Calculated properties

According to DFT (PBEsol), beryllium (space group P63/mmc) ([0001] axis strained uniaxially by +1.2%) (remark: doubtful) has a resistivity from phonons at 300 K (in the basal plane) of 3.271 μΩ cm and an electron-phonon coupling constant λ of 0.161. When unstrained Be (P63/mmc) is measured, the resistivity is 3.21 μΩ cm (in the basal plane, 293 K, critical evaluation of published data) and the electron–phonon coupling constant is 0.23 (by McMillan's formula, from measured Tc with mu* = 0.13).
According to DFT (r2SCAN), anti-NiAs-type niobium(III) nitride ((0001) biaxial strain, ε = +1.2%) has a resistivity from phonons at 300 K (in the basal plane) of 20.03 μΩ cm, a resistivity from phonons at 300 K (along c) of 15.91 μΩ cm, an electron-phonon coupling constant λ of 0.199 and an electrons' mean free path at 300 K of 14.18 nm. In the lab, unstrained NbN (cubic, Fm-3m) shows a resistivity of 58 μΩ cm. In the lab, unstrained NbN (phase not stated) shows an electron–phonon coupling constant of 0.95 (femtosecond pump-probe reflectivity). In the lab, unstrained NbN (δ, cubic, B1 (rock-salt), Fm-3m) shows a resistivity of 60 μΩ cm.
At the DFT (PBEsol) level, AlB2-type VB2 (space group P6/mmm) shows a resistivity from phonons at 300 K (in the basal plane) of 8.452 μΩ cm, a resistivity from phonons at 300 K (along c) of 6.316 μΩ cm, an electron-phonon coupling constant λ of 0.307 and an electrons' mean free path at 300 K of 9.870 nm. In the lab, VB2 (P6/mmm) shows a resistivity of 16 μΩ cm and a resistivity of 13 μΩ cm.
At the DFT (r2SCAN) level, AlB2-type lutetium diboride shows a resistivity from phonons at 300 K (in the basal plane) of 10.15 μΩ cm, a resistivity from phonons at 300 K (along c) of 10.39 μΩ cm, an electron-phonon coupling constant λ of 0.371 and an electrons' mean free path at 300 K of 11.96 nm.
According to DFT (PBEsol), omega-phase titanium has a resistivity from phonons at 300 K (in the basal plane) of 50.82 μΩ cm, a resistivity from phonons at 300 K (along c) of 50.19 μΩ cm, an electron-phonon coupling constant λ of 0.472 and an electrons' mean free path at 300 K of 3.213 nm. As measured, Ti (hcp (α), P63/mmc) has a resistivity of 46.9 μΩ cm (single crystal, in the basal plane, 300 K). As measured, Ti (hcp, P63/mmc) has an electron–phonon coupling constant of 0.38. As measured, Ti (hexagonal, P63/mmc) has a resistivity of 48 μΩ cm (single crystal, along c, 298 K).
According to DFT (PBEsol), AsCNb2 MAX phase has a resistivity from phonons at 300 K (in the basal plane) of 19.41 μΩ cm, a resistivity from phonons at 300 K (along c) of 14.74 μΩ cm, an electron-phonon coupling constant λ of 0.431 and an electrons' mean free path at 300 K of 7.447 nm. When it is measured, the resistivity is 130 μΩ cm (211 MAX phase, 300 K).
According to DFT (r2SCAN), alpha-nickel sulphide (space group P63/mmc) has a resistivity from phonons at 300 K (in the basal plane) of 55.34 μΩ cm, a resistivity from phonons at 300 K (along c) of 29.36 μΩ cm, an electron-phonon coupling constant λ of 0.718 and an electrons' mean free path at 300 K of 3.171 nm.
According to DFT (PBEsol), SiW (space group P-6m2) has a resistivity from phonons at 300 K (in the basal plane) of 18.84 μΩ cm, a resistivity from phonons at 300 K (along c) of 9.340 μΩ cm, an electron-phonon coupling constant λ of 0.208 and an electrons' mean free path at 300 K of 13.77 nm.